Computed values

At the PBEsol level, Ni4Ta3 (space group I4/mmm, no. 139) shows a volume per atom of 13.5 Å³/atom.

At the LDA level, GaV4C2As (space group P-6m2, no. 187) (remark: doubtful: it includes the strain energy of another functional's geometry) shows a heat of formation of -0.60 eV per atom.

At the TM level, Bi2Ge2O7 (space group Fd-3m, no. 227) shows a volume per atom of 12.1 Å³/atom.

When Sn2V (Fddd) is measured, the volume is 20.24 Å³/atom (diffraction). At the BEEF-vdW level, Sn2V (space group Fddd, no. 70) shows a volume per atom of 20.7 Å³/atom.

According to r2SCAN, Sn2MgSe3 (space group C2/m, no. 12) (C2/m order) has a heat of formation of -0.71 eV per atom.

Experimentally, unstrained MnTiO3 (R3c) has an ordered moment of 3.9 μB (for Mn, at 2 K, by neutron diffraction). According to PBEsol, MnTiO3-II (-2.4% biaxial strain in the (0001) plane, other dimensions held) has a maximum spin magnetic moment on a single atom of 3.896 μ_B, an energy difference ΔE with respect to the unstrained lattice of 17.01 meV atom⁻¹ and an average in-plane stress (σ_xx + σ_yy)/2 (tensile > 0) of -10.63 GPa.

At the r2SCAN level, B5AlN4P2 (space group R3) (-1% biaxial strain in the (0001) plane) shows a volume per atom of 8.8 Å³/atom.

According to PBEsol, Ti2GaCuO6 (space group R3, no. 146) has a volume per atom of 10.1 Å³/atom.